Q: What does GGA-PBE give for ordered GaAs0.2Sb0.8 in Imm2 (uniaxial strain ∥ [100]: -0.75%)?
A: The lattice constant a is 4.313 Å, the lattice constant b is 21.66 Å, the lattice constant c is 6.119 Å, the density is 5.290 g/cm³, the mean distance to the nearest neighbour is 2.611 Å and the shortest distance from Sb to its first shell of neighbours is 2.666 Å.

Task: estimate the optB86b-vdW result for ZrMoN2 in P-3m1 (+3% (11-20) biaxial strain).
Answer: density of states within about 0.2 eV of the Fermi level 0.315 states/eV per atom

Q: What does PET-OMat-S (machine-learned potential) give for ordered Hf0.5Zr0.5Pt2 in F-43m?
A: The formation energy is -0.81 eV per atom.

Q: What does GGA-PBEsol give for MoGeC2 in P3m1 (uniaxial strain ∥ [0001]: +1.5%)?
A: The volume is 12.3 Å³ per atom.

Q: What does PET-OMat-S (machine-learned potential) give for ScPtCu4 in F-43m?
A: The shear modulus (Hill average) is 49.55 GPa, the Young's modulus (Hill average) is 133.0 GPa, the elastic constant C11 is 206.4 GPa, the elastic constant C12 is 107.7 GPa and the elastic constant C44 is 49.67 GPa.

Task: estimate the PET-OMat-S (machine-learned potential) result for WMoO6 in Pmma.
Answer: lowest optical phonon at the zone centre (negative if imaginary) -277.2 cm⁻¹

Experimentally, unstrained CaH2O2 (P-3m1) has a volume of 10.96 Å³/atom (diffraction).
Task: estimate the PET-OMat-S+D3(BJ) (machine-learned potential) result for CaH2O2 in P-3m1 (-1.5% biaxial strain in the (0001) plane).
Answer: volume 10.3 Å³ per atom

In the lab, KCrCl3 (phase not stated) shows a formation enthalpy of -203.7 kcal/mol.
Task: estimate the GGA-PBEsol result for KCrCl3 in Pm-3m.
Answer: formation energy -1.39 eV per atom

Q: What does GGA-PBEsol give for Nb2W5 in C2/m (-1.5% (010) biaxial strain)?
A: The density of states within about 0.2 eV of the Fermi level is 0.426 states/eV per atom, the energy relative to the unstrained cell is 11.49 meV/atom and the mean in-plane stress, positive in tension is -7.541 GPa.

Task: estimate the GGA-PBEsol result for CoNi3Ge2Si2 in Pm.
Answer: mean distance from the Co site to its 10 nearest neighbours 2.491 Å

Task: estimate the AM05 result for CsBe2BO3F2 in R32.
Answer: mean electron effective mass 0.51 electron masses

Task: estimate the r²SCAN result for LaZrNO2 in Pmma (remark: doubtful).
Answer: hole mass (harmonic mean over directions) 0.661 m_e

In experiments on unstrained Si3N4 (amorphous), the static permittivity is 7.4 (293 K).
Task: estimate the GGA-PBEsol result for willemite-II silicon nitride (-1.5% (001) biaxial strain).
Answer: static dielectric constant 9.6

Q: What does GGA-PBEsol give for CoNi2Pd in P3m1 (on the lattice of CoNi2Cu)?
A: The Drude plasma energy (along c) is 5.691 eV, the resistivity times mean free path, ρλ (mean over directions) is 5.247 10⁻¹⁶ Ω m², the resistivity times mean free path, ρλ (in the basal plane) is 4.638 10⁻¹⁶ Ω m² and the resistivity times mean free path, ρλ (along c) is 7.116 10⁻¹⁶ Ω m².

Task: estimate the GW (G0W0@LDA) result for SrZrO2Se in P4/mmm.
Answer: computed band gap 3.05 eV

Task: estimate the PET-MAD-S 1.6 (machine-learned potential) result for Ti2VMoN4 in Cm (+2.4% (010) biaxial strain).
Answer: energy relative to the unstrained cell 13.47 meV/atom and mean in-plane stress, positive in tension 9.215 GPa

Q: What does GGA-PBE give for Zr3Ti2Si3 in P63/mcm?
A: The volume is 17.6 Å³ per atom.

Q: What does PET-OMat-S (machine-learned potential) give for GeBiSbTe4 in P2/m (+3% (100) biaxial strain)?
A: The volume is 31.5 Å³ per atom.

Q: What does SevenNet-l3i5 (machine-learned potential) give for Mn3Sb in Pm-3m?
A: The shear modulus (Hill average) is 89.26 GPa, the Young's modulus (Hill average) is 231.4 GPa, the elastic constant C11 is 286.3 GPa, the elastic constant C12 is 140.5 GPa, the elastic constant C44 is 102.2 GPa and the Poisson's ratio (Hill average) is 0.296.

Task: estimate the DFT-LDA result for CaF2-type nickel disilicide.
Answer: lowest optical phonon at the zone centre (negative if imaginary) 314.6 cm⁻¹

Task: estimate the GGA-PBEsol result for Al2PAs in R3m (at 8 GPa).
Answer: hole mass (harmonic mean over directions) 0.299 m_e

Task: estimate the GLLB-SC result for W2Mo2Se5Te3 in P3m1 (+2.4% shear deformation between [11-20] and [1-100]).
Answer: computed smallest direct gap 1.101 eV

Q: What does rev-vdW-DF2 give for NbWSe2Te2 in P3m1?
A: The density of states within about 0.2 eV of the Fermi level is 0.574 states/eV per atom.

Task: estimate the SevenNet-0 (machine-learned potential) result for TiTaMo2 in Imm2 (+1% (100) biaxial strain).
Answer: volume 16.6 Å³ per atom

Task: estimate the PET-MAD-S 1.6+D3(BJ) (machine-learned potential) result for Bi2TeI in R-3m.
Answer: volume 37.8 Å³ per atom

Task: estimate the optB88-vdW result for Al5GaSb6 in P31m (remark: doubtful: it includes the strain energy of another functional's geometry).
Answer: formation energy -0.25 eV per atom

In experiments on ZnAl2O4 (cubic, Fd-3m), the formation enthalpy is -2071.1 kJ/mol (298 K).
Q: What does MACE-MPA-0 (machine-learned potential) give for zinc aluminate (ZnAl2O4) in I4/mmm?
A: The formation energy is -1.56 eV per atom.

Task: estimate the r²SCAN result for Pb3AsPO8 in R3m (at 2 GPa).
Answer: mean electron effective mass 0.60 electron masses

Task: estimate the GGA-PBE result for Tm2CrFeB4 in Pmmn.
Answer: volume 12.6 Å³ per atom

Experiment gives unstrained LaAlO3 (R-3c) a band gap of 5.6 eV (single crystal, optical measurement).
Task: estimate the GGA-PBE result for LAO (LaAlO3) in I4/mcm (+3% (001) biaxial strain).
Answer: computed smallest direct gap 3.936 eV

Task: estimate the r²SCAN result for BaBrI in F-43m (at 2 GPa).
Answer: lowest optical phonon at the zone centre (negative if imaginary) 93.40 cm⁻¹

Task: estimate the GGA-PBEsol result for a sheet of ordered Hf0.5Zr0.5Se2.
Answer: ionization potential 5.52 eV